| Formula | Space group | System | Theory | Cell volume per atom [Å^3/atom] | measured |
|---|---|---|---|---|---|
| HfBa$_2$O$_4$ | I4/mmm, #139 | pressurized to 4 GPa | DFT (PBEsol) | 16 | - |
| Al$_4$PAs$_2$Sb | Pmm2, #25 | - | GFN1-xTB (tight binding) | 22 | - |
| Hg$_2$Cd$_2$Cl$_3$I$_5$ | Pmm2, #25 | under biaxial strain of +2% in the (001) plane | PBE+D3(BJ) | 35 | - |
| AlGaSb$_2$ | Cm, #8 | - | PET-OMat-S+D3(BJ) (machine-learned potential) | 29 | - |
| vacancy-ordered double perovskite PtCs$_2$Cl$_6$ | - | - | SevenNet-l3i5 (machine-learned potential) | 33 | volume 29.35 Å³/atom (diffraction) |
| Al$_3$P$_2$As | P3m1, #156 | under biaxial strain of +1.6% in the (0001) plane | DFT (PBE) | 22 | - |
| Ba$_2$TeO$_5$ | C2/c, #15 | - | DFT (PBEsol) | 16 | - |
| Sn$_2$Li$_2$C$_3$ | R3m, #160 | - | PET-OMAD-S (machine-learned potential) | 14 | - |